Calculated properties

- Cu2NiSn [Amm2], -1% biaxial strain in the (001) plane: DFT (PBEsol) mean atomic volume 13.2 Å³/atom [measured: unstrained Cu2NiSn (Fm-3m): volume 13.26 Å³/atom (diffraction)]
- Sn<sub>2</sub>GeSi<sub>2</sub> [Imm2]: DFT (PBEsol) mean atomic volume 25.9 Å³/atom
- ZnSb<sub>2</sub>P<sub>2</sub>I<sub>2</sub> [R3m]: rVV10 mean atomic volume 30.5 Å³/atom
- ScCu<sub>2</sub>GaO<sub>4</sub> [P-3m1], +0.8% uniaxial deformation along [0001]: MACE-MPA-0 (machine-learned potential) mean atomic volume 12.5 Å³/atom
- half-Heusler LiInGe [F-43m]: DFT (PBE) mean atomic volume 22.0 Å³/atom
- SrZnF<sub>4</sub> [Cmc2<sub>1</sub>]: DFT (PBEsol) mean atomic volume 13.6 Å³/atom [measured: SrZnF4 (I41/a): volume 14.42 Å³/atom (diffraction)]
- W2MoNbTe8 [P3m1], at 4 GPa: rev-vdW-DF2 mean atomic volume 23.8 Å³/atom
- cubic Ag<sub>2</sub>O [Pn-3m]: MACE-MPA-0 (machine-learned potential) mean atomic volume 18.8 Å³/atom [measured: volume 17.98 Å³/atom (diffraction)]
- 8H-SiC [P63mc], +1% biaxial strain in the (0001) plane: Tersoff (force field) mean atomic volume 10.5 Å³/atom [measured: unstrained SiC (8-layer polytype, P63mc): volume 10.34 Å³/atom (diffraction)]
- paraelectric LiNbO<sub>3</sub>, -1.5% biaxial strain parallel to (0001): WC mean atomic volume 10.5 Å³/atom [measured: unstrained LiNbO3 (R-3c): volume 10.29 Å³/atom (diffraction)]
- Ba<sub>2</sub>InNbO<sub>6</sub> [P4/mmm], pressure: 3 GPa: DFT (PBE) mean atomic volume 14.5 Å³/atom
- ScH<sub>2</sub>F [P4/mmm]: PET-MAD-S 1.6 (machine-learned potential) mean atomic volume 15.3 Å³/atom